Computed values

BiSb3Te6, sheet | RPBE | computed widest band gap in the vicinity of the Fermi level 0.818 eV | computed occupied-unoccupied gap 0.818 eV
rhombohedral WSSe in R3m, #160, Cl_S, 1 in every 12 substituted | GFN1-xTB (tight binding) | computed widest band gap in the vicinity of the Fermi level 1.141 eV | computed occupied-unoccupied gap 0.000 eV; vs experiment: WSSe (R3m): optical gap = 1.77 eV (film, 1 layer, 295 K, micro-photoluminescence peak)
cubic Tl₃VSe₄ in I4̄3m, #217, P_Se, doped with 25% phosphorus | mBJ | computed widest band gap in the vicinity of the Fermi level 0.588 eV | computed occupied-unoccupied gap 0.000 eV
Hg3Al2S6 in R3, Mg substituting for Al (site 1 of 2), 1 in 6 | GGA-PBEsol | computed widest band gap in the vicinity of the Fermi level 1.095 eV | computed occupied-unoccupied gap 0.000 eV
tetragonal Mg₂TeS in P4̄m2, #115, neutral Mgᵢ, 32-atom simulation cell | LDA | computed widest band gap in the vicinity of the Fermi level 0.711 eV | computed occupied-unoccupied gap 0.446 eV
cubic Mg₄TiN₄ in P4̄3m, #215 | r²SCAN | computed widest band gap in the vicinity of the Fermi level 2.715 eV | computed occupied-unoccupied gap 2.715 eV
rhombohedral Mg₂SnSiO₆ in R3, #146, Ge_Si, 1 in every 7 substituted | HSE | computed widest band gap in the vicinity of the Fermi level 5.420 eV | computed occupied-unoccupied gap 5.420 eV
monoclinic copper diphosphide in P2₁/c, #14, Hg_Cu, 1 in every 8 substituted | GGA-PBE | computed widest band gap in the vicinity of the Fermi level 0.607 eV | computed occupied-unoccupied gap 0.000 eV; vs experiment: undoped CuP2 (P21/c): band gap = 1.51 eV (optical absorption edge at room temperature)
triclinic silicon(IV) oxide in P1, #1, Ag_Si (site 4 of 4), 1 in every 8 substituted | HSE06@PBE | computed widest band gap in the vicinity of the Fermi level 4.296 eV | computed occupied-unoccupied gap 1.899 eV | net magnetic moment of the simulation cell (spin only) 1 Bohr magnetons | maximum spin magnetic moment on a single atom 0.219 Bohr magnetons; vs experiment: undoped SiO2 (amorphous, fused silica): band gap = 9.0 eV (298 K)
ferroelectric lithium metatantalate in R3c, #161, neutral Ta_Li, 40-atom simulation cell | GGA-PBEsol | computed widest band gap in the vicinity of the Fermi level 2.683 eV | computed occupied-unoccupied gap 0.074 eV; vs experiment: undoped LiTaO3 (R3c): band gap = 4.8 eV (powder, UV-vis diffuse reflectance)
M-type lutetium orthotantalate in C2/c, #15, neutral V_O (4-fold site), 24-atom simulation cell | GGA-PBE | computed widest band gap in the vicinity of the Fermi level 2.374 eV | computed occupied-unoccupied gap 1.236 eV
lead-tin yellow type I (Pb₂SnO₄) in P4₂/mbc, #135, Al_Sn, 1 in every 4 substituted | GGA-PBEsol | computed widest band gap in the vicinity of the Fermi level 2.080 eV | computed occupied-unoccupied gap 0.000 eV
tetragonal Ba₂ZrSnO₆ in P4/mmm, #123, neutral Snᵢ, 30-atom simulation cell | GGA-PBEsol | computed widest band gap in the vicinity of the Fermi level 2.040 eV | computed occupied-unoccupied gap 0.215 eV; vs experiment: undoped BaZr0.5Sn0.5O3 (alloy, Pm-3m): band gap = 4.2 eV (UV-vis diffuse reflectance at room temperature)
orthorhombic GeSi₃O₈ in Cmmm, #65 | HSE | computed widest band gap in the vicinity of the Fermi level 6.116 eV | computed occupied-unoccupied gap 6.116 eV
SrAgSeF in P4/nmm | r2SCAN+D3(BJ) | computed widest band gap in the vicinity of the Fermi level 1.493 eV | computed occupied-unoccupied gap 1.493 eV
orthorhombic Sn₃GeO₈ in Immm, #71, In_Sn (site 1 of 2), 1 in every 6 substituted | HSE (remark: doubtful: the moment doesn't fit the electron count, so bands are partly filled on this k-mesh) | computed widest band gap in the vicinity of the Fermi level 2.230 eV | computed occupied-unoccupied gap 0.000 eV | net magnetic moment of the simulation cell (spin only) 0.748 Bohr magnetons | maximum spin magnetic moment on a single atom 0.127 Bohr magnetons